| crystal | symmetry | case | experiment | theory | remark | result |
|---|---|---|---|---|---|---|
| Sc3Te2Se | C2/m | - | - | r²SCAN+rVV10 | - | E_form -1.48 eV/atom |
| Ag2HgSe2(20-1) | C2/m | - | - | r²SCAN+rVV10 | - | IP 5.57 eV |
| Mg7CrO2(O2)7 | P1 | - | - | HSE06 | - | theoretical VBM–CBM gap 3.80 eV |
| manganostibite (Mn7SbO8(AsO4)) | - | - | volume 11.87 Å³/atom (diffraction) | r²SCAN+U | - | cell volume per atom 12.2 Å3/atom |
| Bi5CuS8 | C2 | neutral S monovacancy | - | r²SCAN+rVV10 | - | change in net magnetic moment per vacancy 0.00 μB |
| Y2AlH2 | I4/mmm | - | - | r2SCAN | - | shear modulus 44 GPa; Young's modulus 111 GPa |
| PrAgAl | Pnma | - | - | r2SCAN | - | E_form -0.40 eV/atom |
| magnesium cyanamide | R-3m | - | - | r2SCAN | - | cell volume per atom 10.9 Å3/atom |
| BaCa2In6O12(10-10) | P-6 | - | - | r2SCAN | - | surface energy γ 1.18 J m⁻² |
| SnTe | R3m | - | SnTe (Fm-3m): cohesive energy 568 kJ/mol, or 2.94 eV per atom (heats of formation); SnTe (cubic, Fm-3m): density 6.45 g/cm³ | r2SCAN | - | calculated density 6.22 g/cm3; E_hull (compound itself excluded from the hull) -39 meV per atom; E_coh per atom 3.02 eV/atom |
| AgGeSiP3 | Cm | H at an interstitial site | - | r²SCAN, against HSE06's band edges | - | depth of the donor charge transition level from the CBM 0.12 eV; ionization energy of the deepest defect level, measured from the nearer band edge 0.12 eV; acceptor ionization energy 0.19 eV; formation energy of interstitial H⁺ with the Fermi level at the valence band maximum 1.34 eV |
| La7Y24GaO48 | R-3 | element: Ga | - | r²SCAN, harmonic | - | square root of the one-axis MSD of gallium atoms at 298 K calculated with the r²SCAN functional 0.077 Å |
| ScWN3 | C2/c | - | - | r2SCAN | - | minimum site-exchange energy of two unlike atoms 2.23 eV |
| Y2Mo3Ge4 | Pnma | - | - | a learned potential, on slabs that it relaxed and DFT didn't | - | area-weighted surface energy of the Wulff shape (MLIP-relaxed slabs, no DFT relaxation) 1.92 J m⁻²; surface area share of the dominant form in the equilibrium morphology (slabs relaxed by ML potential, not DFT) 18 %; equilibrium morphology flatness from MLFF-optimised slabs without DFT re-optimisation 1.027; elongation of the Wulff polyhedron based on surface slabs relaxed by a machine-learned force field instead of DFT 1.04; ECS sphericity from MLFF-relaxed slabs without DFT relaxation 0.96 |
| Dy5Bi4Te | I4/m | - | - | r²SCAN+rVV10 | - | E_form -1.24 eV/atom |
| Tb3GaO6 | Cmc21 | - | - | HSE06 | 4f levels left out | theoretical direct band gap 5.49 eV; theoretical band-gap energy (incl. SOC) 5.35 eV |